Compound & Space group & System & Theory & Remark & Result & experimental value \\
\hline
CuO3Sn & R-3 & - & LDA & - & N(E) within ~0.2 eV of EF 0.536 states/eV per atom; spin polarisation of the electronic states near the Fermi level -100 %; maximum site-projected spin moment 0.606 μB & - \\
I4K3Rb & Cmmm & on the lattice of RbTl3I4 & HSE06 & - & elastic Debye temperature θD 125.3 K & - \\
Ta5Mn4Ni & P4/mmm & at 16 GPa & PBEsol & doubtful: two programs disagree under PBEsol & 589 nm refractive index 4.773; absorption index k at 589 nm 3.816; absorption index k at 193 nm 3.184 & - \\
Hg4Mg2SSe5 & P3m1 & -2% biaxial strain in the (0001) plane & ωB97X & - & computed minimum direct band gap 4.481 eV & - \\
AuTe2Y & P-3m1 & - & AM05+U & without LO-TO splitting & highest Γ-point phonon frequency 164 1/cm & - \\
Br3Mo & Pm-3m & - & r2SCAN & not the ground state; doubtful & spin polarisation of the electronic states near the Fermi level 100 % & - \\
Fe3In & Pm-3n & on the lattice of Fe3Cd & PBEsol & - & computed electronic band gap 0.00 eV & - \\
T1-Mo5Si3 & - & - & PET-OMat-S (machine-learned potential) & - & V/N 14.4 Å3/atom & volume 14.17 Å³/atom (diffraction) \\
As2BaZr & P6_3/mmc & -1% biaxial strain in the (10-10) plane & PBEsol & - & V/N 25.5 Å3/atom & - \\
Al3As2B3Sb4 & P3m1 & - & PBEsol & - & V/N 21.6 Å3/atom & - \\
ReSSe5Ti2 & Cm & - & r2SCAN+D3(BJ) & - & V/N 20.5 Å3/atom & - \\
AlCTiW & P-6m2 & -1% uniaxial strain along [1-100] & r2SCAN & - & lattice parameter a 2.988 Å; unit cell dimension c 13.68 Å; density ρ 8.447 g/cm^3; avg. NN distance rNN 2.273 Å; minimum first-shell coordination distance d_min of W 2.119 Å; longest center-to-vertex distance in the W coordination polyhedron 2.127 Å & - \\
NiO3Ti & R32 & R32 order with 12% unlike pairs & SevenNet-0 (machine-learned potential) & - & V/N 10.7 Å3/atom & NiO3Ti (R-3): volume 10.11 Å³/atom (diffraction) \\
CdPd7 & Fm-3m & - & GFN1-xTB (tight binding) & - & lowest q = 0 optical phonon frequency ν_opt (minus sign if imaginary) 67.93 1/cm & - \\
CuLaSe3 & R-3c & - & HSE06 & - & N(E) within ~0.4 eV of EF 0.292 states/eV per atom & - \\
KHgCl3 & Pm-3m & - & PBEsol & - & formation energy per atom -1.16 eV/atom & KHgCl3 (phase not stated): formation enthalpy -671.1 kJ/mol \\
Ti5Mo4Ni & P4/mmm & - & SOGGA & - & N(E) within ~0.2 eV of EF 1.240 states/eV per atom & - \\
CuNiPtTi & Pmmm & at 6 GPa & r2SCAN & - & V/N 12.8 Å3/atom & - \\
HfPd4Ga3 & R-3m & - & r2SCAN & - & formation energy per atom -0.64 eV/atom & - \\
C2PtTb & Amm2 & +2% uniaxial strain along [100], other dimensions held & PBEsol & - & avg. NN distance rNN 1.888 Å; minimum first-shell coordination distance d_min of C 1.372 Å; longest center-to-vertex distance in the C coordination polyhedron 1.372 Å & - \\
Pd7Ta6 & R-3m & - & EAM (force field) & without LO-TO splitting & highest Γ-point phonon frequency 288 1/cm & - \\
S4SeSr6Te & C2/m & at 1 GPa & SCAN & - & directional harmonic mean hole mass ⟨1/mh*⟩⁻¹ 0.536 m0 & - \\
β-Cr2N & P-31m & -2.4% uniaxial strain along [0001] & LDA & - & N(E) within ~0.2 eV of EF 0.989 states/eV per atom & - \\
AgCoCuIr & Pmm2 & - & PBEsol+SOC & - & N(E) within ~0.2 eV of EF 1.147 states/eV per atom; maximum site-projected spin moment 1.579 μB; maximum absolute local orbital moment 0.136 μB & - \\